DFT results

Q: What does GGA-PBE give for Ba3Fe2O5Se (P4/mmm) (on the lattice of Ba3Fe2O5Te)?
A: The calculated band gap is 0.0 eV.

Q: What does HSE06@PBE give for SnSi3O8 (R3m, No. 160) (at a pressure of 2.5 GPa)?
A: The calculated band gap is 5.3 eV.

Q: What does HSE06@PBE give for GaAlO3 (R-3, No. 148)?
A: The calculated band gap is 5.5 eV.
As measured, GaAlO3 (alloy, R-3c) has a band gap of 6.45 eV (film, XPS energy-loss onset).

Task: estimate the r²SCAN result for ZrTa5C6 (P-3m1) (-3% biaxial strain in the (0001) plane, other dimensions held).
Answer: calculated band gap 0.0 eV

Q: What does LAK give for HfTi2IrSi4 (Pm, No. 6) (under biaxial strain of +3% in the (001) plane)?
A: The calculated band gap is 0.0 eV.

Task: estimate the HSE03 result for AlGaAs2 (F-43m, No. 216).
Answer: calculated band gap 1.6 eV

Q: What does PBEsol+D3(BJ) give for CdHgS2 (R3m, No. 160) (under biaxial strain of -1.2% in the (0001) plane) (remark: doubtful: the gap is so narrow that the bands may be crossed or inverted)?
A: The calculated band gap is 0.0 eV.

Task: estimate the B3LYP result for scheelite-type thallium pertechnetate.
Answer: calculated band gap 3.4 eV

Q: What does HSE06 give for CuBiO2 (Immm, No. 71)?
A: The calculated band gap is 1.7 eV.

Task: estimate the r2SCAN+rVV10 result for Rb3Bi2 (C2/c, No. 15).
Answer: calculated band gap 0.0 eV

Q: What does GGA-PBEsol give for zeta-CoZn13?
A: The calculated band gap is 0.0 eV.

Q: What does GGA-PBEsol give for LiAgBi2O6 (R32, No. 155) (with the lattice vectors of LiAgTa2O6)?
A: The calculated band gap is 0.0 eV.

Q: What does LDA (VWN) give for a sheet of manganese phosphorus trisulfide?
A: The calculated band gap is 0.0 eV.

Task: estimate the GGA-PBE result for SnBi2Te4 (Cmme, No. 67).
Answer: calculated band gap 0.0 eV

Q: What does HSE06@PBE give for HZO (P21/c, No. 14) (applied [001]–[010] shear of +3.38%)?
A: The calculated band gap is 5.7 eV.

Task: estimate the GGA-PBEsol result for LaYAl2O6 (I-42m, No. 121) (under biaxial strain of +2.4% in the (001) plane).
Answer: calculated band gap 3.8 eV

Task: estimate the GGA-PBEsol result for Co3Pt2Ni3 (P4mm, No. 99).
Answer: calculated band gap 0.0 eV

Q: What does LDA (VWN) give for WSbI (P-6m2)?
A: The calculated band gap is 0.0 eV.

Task: estimate the GGA-PBE result for silver cobalt oxide (P4/mmm, No. 123) (at a pressure of 16 GPa) (remark: not the ground state).
Answer: calculated band gap 0.0 eV

Q: What does GW (G₀W₀@PBE) give for monoclinic indium germanate (uniaxial [001] strain of +1%)?
A: The calculated band gap is 3.7 eV.
In the lab, unstrained In2Ge2O7 (C2/m) shows a band gap of 4.43 eV.

Q: What does GGA-PBEsol give for Al2AsSb (P-4m2, No. 115) (uniaxial [110] strain of +1%)?
A: The calculated band gap is 0.6 eV.

Q: What does PBE+D3 give for AlB5N4P2 (Cm, No. 8)?
A: The calculated band gap is 0.8 eV.

Q: What does r²SCAN give for BaSnO2Se (P4/mmm, No. 123) (with the lattice vectors of BaSnO2S)?
A: The calculated band gap is 0.0 eV.

Q: What does GGA-PBE give for HfNbGe2O8 (I-4)?
A: The calculated band gap is 0.0 eV.

Task: estimate the PW91 result for Pd4FePt3 (I4/mmm, No. 139).
Answer: calculated band gap 0.0 eV

Task: estimate the GGA-PBEsol result for Ag3TaSe2Te2 (Cmm2, No. 35).
Answer: calculated band gap 1.3 eV

Task: estimate the GGA-PBE result for Pb3Si5 (Pmm2) (+2% biaxial strain in the (001) plane, other dimensions held).
Answer: calculated band gap 0.0 eV

Task: estimate the LAK result for ZrSi2O (Cmmm, No. 65).
Answer: calculated band gap 0.0 eV

Q: What does GGA-PBEsol give for NaCdP (P63mc, No. 186)?
A: The calculated band gap is 0.2 eV.

Q: What does GW (G₀W₀@PBE) give for wurtzite beryllium sulfide?
A: The calculated band gap is 5.0 eV.
As measured, BeS (F-43m) has a band gap of 5.5 eV.

Q: What does optB88-vdW give for rock-salt hafnium nitride (Fm-3m, No. 225)?
A: The calculated band gap is 0.0 eV.
Experimentally, it has a band gap of 0 eV (a metal, no gap).

Q: What does GW (G₀W₀@PBE) give for half-Heusler VFeSb?
A: The calculated band gap is 0.5 eV.